Calculated properties

According to DFT (r2SCAN), Ti4RuFe3 in I4/mmm (-0.75% biaxial strain in the (001) plane) has an atomic volume of 13.0 Å^3/atom.
At the rVV10 level, C<sub>3</sub>H<sub>3</sub>ClN<sub>2</sub>O<sub>3</sub> in P2<sub>1</sub>/m shows an atomic volume of 11.2 Å^3/atom.
According to PET-OMat-S+D3(BJ) (machine-learned potential), Rb3K2LiBi2 in R-3m has an atomic volume of 40.2 Å^3/atom.
As measured, unstrained Cr2Ti (P63/mmc) has a volume of 14.05 Å³/atom (diffraction). At the HISS level, C14 Cr<sub>2</sub>Ti ((0001) plane strained biaxially by -2%) shows an atomic volume of 12.6 Å^3/atom.
According to DFT (r2SCAN), Na<sub>4</sub>Si<sub>3</sub>Ge in Pmm2 has an atomic volume of 23.8 Å^3/atom.
In experiments on KNbO3 (P4mm), the volume is 12.98 Å³/atom (diffraction). At the hybrid DFT (HSE06) level, KNbO3 in P4mm shows an atomic volume of 12.9 Å^3/atom.
Experiment gives MoPO5 (Cc) at ambient pressure a volume of 12.23 Å³/atom (300 K, diffraction). According to MACE-MPA-0 (machine-learned potential), MoPO5 in C2/c (at 2 GPa) has an atomic volume of 12.6 Å^3/atom.
According to SevenNet-l3i5 (machine-learned potential), Mn<sub>6</sub>WMo<sub>2</sub>Si<sub>3</sub> in C2/m has an atomic volume of 12.2 Å^3/atom.
At the SCAN level, PbZrSn<sub>2</sub>O<sub>6</sub> in P4mm (P = 2.5 GPa) shows an atomic volume of 13.8 Å^3/atom.
According to DFT (PBEsol), Ge<sub>3</sub>Bi<sub>4</sub> in P-43m (P = 2 GPa) has an atomic volume of 30.3 Å^3/atom.
At the PET-OMat-S (machine-learned potential) level, Pt<sub>4</sub>GeS<sub>5</sub> in R-3m shows an atomic volume of 16.6 Å^3/atom.
According to DFT (PBEsol), MnGeF<sub>6</sub> in P-1 has an atomic volume of 13.3 Å^3/atom.
At the PET-OMAD-S (machine-learned potential) level, AlZr<sub>3</sub>N in Cmcm (+3% uniaxial deformation along [010]) shows an atomic volume of 17.3 Å^3/atom.
At the HSE06+D3 level, SiCl<sub>4</sub> in I-43m (P = 2 GPa) shows an atomic volume of 27.9 Å^3/atom.
According to DFT (PBEsol), MnYC in P4<sub>2</sub>/mmc (remark: not the ground state) has an atomic volume of 15.5 Å^3/atom.
According to DFT (r2SCAN), Zn<sub>2</sub>Au<sub>2</sub>Pb<sub>3</sub>P<sub>4</sub> in P-3m1 has an atomic volume of 21.8 Å^3/atom.